How well do first-principles methods describe RbFe(SeO3)(SeO4) (R-3m)?

Volume. Calculations give 15.9 Å³/atom with r²SCAN+U. Measurements give 15.41 Å³/atom (diffraction).